First-principles data

tetragonal TlPd<sub>5</sub>Te<sub>2</sub> (space group I4/mmm, no. 139) by r2SCAN+rVV10 -> shear modulus 27 GPa, Young's modulus 69 GPa
CaAl2Si2As2 (space group R-3m), temperature: 300 by Boltzmann equation in the hybrid HSE06 -> mean lattice thermal conductivity at 300 K by the Boltzmann equation in HSE06 17.83 W/(m K), lattice thermal conductivity in HSE06 at 300 K in the worst direction 12.71 W/(m K), ratio of the lattice thermal conductivity in HSE06 at 300 K in the best direction to that in the worst 1.6, mean width of the phonons, as a share of their frequency, in HSE06 at 300 K 0.6 %, share of the lattice thermal conductivity that is tunnelling between modes at 300 K by the Boltzmann equation in HSE06 0.92 %
hexagonal OsScGe (space group P-62m, no. 189), gap: HSE06, wavelength: 365, period: 100, width: 30, height: 150 by PBEsol, with independent particles -> film's refractive index n at 365 nm 3.33, film's extinction coefficient k at 365 nm 3.28
tetragonal BeCu<sub>2</sub>SiSe<sub>4</sub> (space group I-4, no. 82) by r2SCAN meta-GGA -> highest zone-centre line's slope with pressure 10.25 cm⁻¹ per GPa, highest zone-centre line's Grüneisen parameter 1.65, highest Raman-active line's slope with pressure 10.25 cm⁻¹ per GPa, least Grüneisen parameter of a zone-centre line above 50 cm⁻¹ -0.58, bulk modulus under hydrostatic pressure 76 GPa, highest vibration at Γ, without the longitudinal shift 473 cm⁻¹
BiAl2S4 (space group P4/nnc) by r2SCAN meta-GGA -> volume 24.8 Å³ per atom
cubic MgGe<sub>2</sub>Br<sub>6</sub> (space group Pa-3, no. 205) by HSE06 hybrid DFT -> frequency of the strongest Raman line in HSE06 232 cm⁻¹, scattering efficiency of the strongest Raman line above 50 cm⁻¹ in HSE06 183.5 10⁻⁹ per cm and steradian, scattering efficiency of all the Raman lines above 50 cm⁻¹, longitudinal ones aside, in HSE06 620.3 10⁻⁹ per cm and steradian, share of the strongest Raman line in the spectrum's area, in HSE06 30 %, highest vibration at Γ, without the longitudinal shift, in HSE06 249 cm⁻¹
orthorhombic CdSbAs (space group I2<sub>1</sub>2<sub>1</sub>2<sub>1</sub>, no. 24), temperature: 600, bands: hse06, carriers: electrons, doping: 19 by strained cells' stresses (r2SCAN+rVV10) -> longitudinal modulus, as AMSET was given it 67 GPa
hcp Au (space group P63/mmc) by r2SCAN meta-GGA -> volume 17.6 Å³ per atom [experiment: volume = 17.77 Å³/atom (diffraction)]
cubic PdBa<sub>2</sub> (space group Fd-3m, no. 227), (100) slab by r2SCAN meta-GGA -> surface energy 0.37 J/m²
Bi2MgO6 (space group P42/mnm), temperature: 300, grain: 50, mass of: Mg, mass: 209.0 by Boltzmann equation in r2SCAN, with Mg's mass set to 209 -> mean lattice thermal conductivity in grains of 50 nm at 300 K by the Boltzmann equation in r2SCAN, with one element's mass changed 6.07 W/(m K)
orthorhombic ScDySe<sub>3</sub> (space group Pnma, no. 62) by r2SCANh -> energy of formation -2.12 eV per atom
Sc4ZrN4 (space group I4/m) by r2SCAN meta-GGA -> energy of formation -1.89 eV per atom
LiMg4HgSi (space group P4/mmm) by r2SCAN meta-GGA -> volume 19.9 Å³ per atom
LiMg4Cu4Ge4 (space group Pmm2) by r2SCAN+rVV10 -> least plasma energy over polarisations 3.43 eV, ratio of the second-greatest to the greatest of the three principal plasma energies 0.99, share of sunlight that a flat surface absorbs 43 %
CsClF2 (space group R-3m) by r2SCAN meta-GGA -> volume 21.9 Å³ per atom
orthorhombic HfPbS<sub>3</sub> (space group Pnma, no. 62) by r2SCAN+rVV10 -> energy of formation -1.33 eV per atom
tetragonal Cu<sub>2</sub>AgLaCa<sub>2</sub>O<sub>6</sub> (space group P4/mmm, no. 123) by r2SCAN, for the best-conducting or the mean polarisation -> photon energy at which transitions between bands give an ε2 of 1 for the best-conducting or the mean polarisation 0.47 eV, energy of the lowest plasmon for the best-conducting or the mean polarisation 2.00 eV
trigonal copper antimony ditelluride (CuSbTe<sub>2</sub>) (space group P3m1, no. 156) by r2SCAN meta-GGA -> volume 28.5 Å³ per atom
tetragonal Co<sub>4</sub>MnVGe<sub>2</sub> (space group P4/mmm, no. 123) by r2SCAN meta-GGA -> volume 11.7 Å³ per atom
tetragonal ZnPt<sub>2</sub>Sc (space group I4/mmm, no. 139), spin-orbit: if heavy by Eliashberg theory (on r2SCAN's linear response, with PBEsol's spin-orbit correction) -> superconducting temperature by isotropic Eliashberg theory 0.0 K, superconducting temperature by anisotropic Eliashberg theory in r2SCAN, with any correction for spin-orbit coupling 0.0 K, electron-phonon coupling λ 0.21, logarithmic mean energy of the phonons that couple in r2SCAN, with any correction for spin-orbit coupling 14.1 meV, Sommerfeld coefficient γ in r2SCAN, with any correction for spin-orbit coupling 3.23 mJ/(mol K²), product of λ and the phonons' mean square energy in r2SCAN, with any correction for spin-orbit coupling 69 meV²
TaMnCo2 (space group Fm-3m), j: 0.5, double counting: fixed, bands: r2scan, kelvin: 600 by r2SCAN+DMFT at 600 K with J = 0.5 eV and a fixed double counting, paramagnetic, with an assumed rate for phonons -> paramagnet's resistivity at 600 K by DMFT 101 μΩ cm, paramagnet's Seebeck coefficient at 600 K by DMFT -25 μV/K
hexagonal MgLa<sub>3</sub> (space group P6<sub>3</sub>/mmc, no. 194) by r2SCAN meta-GGA -> energy of formation -0.04 eV per atom
Cs2Cd5SnSe8 (space group C2/c) by r2SCAN+rVV10 -> bulk modulus 31 GPa
monoclinic Ta<sub>4</sub>Cu<sub>2</sub>O<sub>11</sub> (space group C2/c, no. 15), without spin polarization by r2SCAN+U -> bulk modulus 205 GPa
ZrTi3N3 (space group R3m) by r2SCAN meta-GGA -> net moment 0.00 μB per atom
orthorhombic GaRb<sub>6</sub>P<sub>2</sub> (space group Ibam, no. 72) by r2SCAN meta-GGA -> bulk modulus 6 GPa
orthorhombic Al<sub>9</sub>Co<sub>2</sub>Sr (space group Cmc2<sub>1</sub>, no. 36) by phonons alone in r2SCAN, at 300 K -> mean free path of electrons at 300 K in r2SCAN 3.2 nm
Y4Ni3HfO14 (space group R-3m), temperature: 300 by r2SCAN+U -> lattice thermal conductivity along c at 300 K by the Boltzmann equation in r2SCAN+U 4.06 W/(m K)
rhombohedral Sn<sub>6</sub>MgGe<sub>7</sub>Te<sub>14</sub> (space group R3, no. 146) by r2SCAN meta-GGA -> electronic permittivity 39.29
orthorhombic ZnBa<sub>2</sub>As<sub>2</sub> (space group Ibam, no. 72), (100) slab by r2SCAN meta-GGA -> surface energy 0.36 J/m²
Na6CaLaTe2 (space group P4/nmm), (111) surface by r2SCAN meta-GGA -> surface energy 0.30 J/m²
rhombohedral Be<sub>8</sub>Ni<sub>4</sub>Co (space group R-3m, no. 166) by PBEsol, quasi-harmonic to first order -> mean linear thermal expansion at 300 K by PBEsol 10.6 10⁻⁶/K, mean linear thermal expansion from 300 to 1000 K by PBEsol 13.0 10⁻⁶/K, mean Grüneisen parameter at 300 K by PBEsol 1.47, thermal pressure coefficient at 300 K by PBEsol 5.47 MPa/K